First-principles data

[DFT (r2SCAN)] monoclinic AuBi9Nb4O36W4 [Pm]: volume = 13.8 Å³/atom
[DFT (r2SCAN)] orthorhombic Al4IrZn2 [Cmcm]: volume = 15.2 Å³/atom
[DFT (r2SCAN)] rhombohedral Hf3N [R-3m]: volume = 17.2 Å³/atom
[r2SCAN+rVV10] orthorhombic InS3SeSmSr [Pnma]: volume = 29.2 Å³/atom
[HSEsol] monoclinic Ba5Bi6Cl30Te [C2]: volume = 32.3 Å³/atom
[r2SCAN+U] monoclinic CuFeMo2O8 [C2/c]: volume = 14.0 Å³/atom
[DFT (r2SCAN)] orthorhombic BNTi2 [Pmma]: volume = 10.2 Å³/atom
[DFT (r2SCAN)] orthorhombic ordered In0.4Al0.6P [Cmc2_1]: volume = 22.4 Å³/atom
[r2SCAN+rVV10] triclinic Al2Na2SSe5Si2Te2 [P1]: volume = 27.6 Å³/atom
[DFT (r2SCAN)] cubic Ba3NPb [Pm-3m]: volume = 34.3 Å³/atom
[vdW-DF-cx] rhombohedral Ba3Rb2Sr8Te12 [R-3m]: volume = 38.8 Å³/atom
[r2SCAN+rVV10] orthorhombic Sc2Te4Zr [Cmmm]: volume = 27.7 Å³/atom
[DFT (r2SCAN)] tetragonal CaN4Na2Os [I-42m]: volume = 16.4 Å³/atom
[DFT (r2SCAN)] tetragonal Al3U [I4/mmm]: volume = 19.8 Å³/atom [experimental value: Al3U (Pm-3m): volume 19.23 Å³/atom (diffraction)]
[r2SCAN+rVV10] orthorhombic MnN2Ta [Cmcm]: volume = 10.3 Å³/atom
[DFT (r2SCAN)] Hf2Au4N [P-3m1], no spin: volume = 17.1 Å³/atom
[DFT (r2SCAN)] monoclinic AlO6Y3 [P2_1/c]: volume = 12.1 Å³/atom
[r2SCAN+rVV10] tetragonal Ge4Hg10PbTe20 [I-4]: volume = 33.1 Å³/atom
[DFT (r2SCAN)] tetragonal As8GaO32Sc7 [P-4m2]: volume = 11.4 Å³/atom
[r2SCAN+rVV10] HfGe2Se2 [P4/nmm]: volume = 20.0 Å³/atom
[DFT (r2SCAN)] hexagonal KMoN12NbSi6Ta [P-6]: volume = 12.2 Å³/atom
[DFT (r2SCAN)] Ni12Ge12H [Amm2], no spin: volume = 13.4 Å³/atom
[DFT (r2SCAN)] orthorhombic Al3Au [Cmcm], nonmagnetic calculation: volume = 17.8 Å³/atom
[DFT (r2SCAN)] Cd3SiAs2S2 [P-4m2]: volume = 24.7 Å³/atom